DFT results

- Y2BiSbO8 (Cmmm): BLYP calculated band-gap energy 0.00 eV
- RbCsZnO2 (I4mm): evGW0@r2SCAN calculated band-gap energy 4.35 eV
- vacancy-ordered double perovskite Cs2ZrBr6: optB88-vdW calculated band-gap energy 2.69 eV [experimental value: Cs2ZrBr6 (Fm-3m): optical gap = 3.76 eV (nanostructure, UV-visible absorption onset)]
- Na2SnTeO6 (R3), -2% uniaxial strain along [0001]: DD-RSH-CAM calculated band-gap energy 6.53 eV
- Ba2LuO3F (P4/nmm): PBEsol calculated band-gap energy 3.06 eV
- CsI2 (C2/m), +4.5% shear strain between [010] and [100]: HSE06 calculated band-gap energy 2.62 eV
- PbSnSSe (P2/m), -1.5% [100] uniaxial strain, lateral dimensions fixed: HSE06 calculated band-gap energy 0.00 eV
- Sr2AlNbO6 (Fm-3m): TM calculated band-gap energy 3.05 eV
- Ga3AlAs4 (Pmm2): SCAN0 calculated band-gap energy 2.40 eV [experimental value: Ga0.75Al0.25As (alloy, F-43m): band gap = 1.81 eV (film, 300 K, direct, reflectivity)]
- K2YBiTe4 (P2/m): v2-sregTM calculated band-gap energy 1.79 eV
- BaCaAg2P2 (P-3m1): HSE06 calculated band-gap energy 0.59 eV
- CdZrO3 (Pnma): HSE06 calculated band-gap energy 4.16 eV